DFT results

Mg₃VCoNi (F4̄3m, No. 216), (111)-oriented surface
functional: r2SCAN meta-GGA
surface energy γ: 1.4 J/m²

YFe₂IrB₂ (R3̄m, No. 166)
functional: r2SCAN meta-GGA
bulk modulus K: 157 GPa

Heusler-type trimanganese silicide, non-spin-polarized
functional: r2SCAN meta-GGA
mean atomic volume: 11 A^3/atom
experimental value: Mn3Si (Fm-3m): volume = 11.71 Å³/atom (diffraction)

Co₃Sn₃As₄ (Im3̄m, No. 229)
functional: r2SCAN+rVV10
largest atomic magnetic moment: 0.89 μB
saturation magnetization: 0.17 T
abs(P(EF)): 24 %
ferromagnetic stabilization energy relative to the lowest competing magnetic order: 20 meV per magnetic atom

Fe₃CoSi₄ (R3, No. 146)
functional: r2SCAN meta-GGA
G: 121 GPa
elastic modulus: 308 GPa

Lu₂VMnC₃ (Cm, No. 8)
functional: r2SCAN meta-GGA
bulk modulus K: 141 GPa

Mn₄Fe₃Ga₂ (P1̄, No. 2)
functional: r2SCAN meta-GGA
D_calc: 7.27 g/cm³
energy above the convex hull of competing phases: 83 meV per atom
cohesive energy (E_coh): 3.68 eV per atom
total density of states (TDOS) at EF: 0.51 per eV per atom

HfB12 (Fm-3m)
functional: r2SCAN meta-GGA
bulk modulus K: 242 GPa

LiGaSiSe₄ (I222, No. 23)
functional: HSEsol
formation energy from the elements: -0.8 eV per atom

Zr₃MoN₅ (P4̄, No. 81)
functional: r2SCAN meta-GGA
calculated direct band gap: 0.62 eV

Ba₃Mo₂As₄ (P4̄3m, No. 215)
functional: r2SCAN meta-GGA
D_calc: 5.39 g/cm³
cohesive energy (E_coh): 3.98 eV per atom

hexagonal La2O3 (P-3m1)
functional: r2SCAN meta-GGA
D_calc: 6.58 g/cm³
energy above the convex hull of competing phases: -446 meV per atom
cohesive energy (E_coh): 6.96 eV per atom
experimental value: density = 6.51 g/cm³ (theoretical full density), cohesive energy = 7.052 eV per atom (heats of formation)

TiWSn₂ (P2₁/m, No. 11)
functional: r2SCAN meta-GGA
mean atomic volume: 20 A^3/atom

Hf₃Ta₃Bi₂ (R32, No. 155), (101̄1)-oriented surface
functional: r2SCAN meta-GGA
E_vac − EF: 3.5 eV

disodium sulfate (Pnma, No. 62)
functional: HSE06 hybrid DFT
calculated VBM–CBM gap: 7.2 eV

Zn₄SnO₅ (P2₁, No. 4)
functional: r2SCAN+rVV10
formation energy from the elements: -1.6 eV per atom